r²SCAN-L gives the platinum silicide PtSi (Pmmn, #59) (remark: doubtful: it includes the strain energy of another functional's geometry) a formation energy of -0.40 eV per atom. In the lab, PtSi (Pnma) shows a formation enthalpy of -120 kJ/mol (298.15 K). r²SCAN predicts that Hf2Co2Au intermetallic (P4/mbm, #127) has a lattice constant a of 7.010 Å, a lattice constant c of 3.177 Å, a density of 14.29 g/cm³ and a mean distance to the nearest neighbour of 2.599 Å.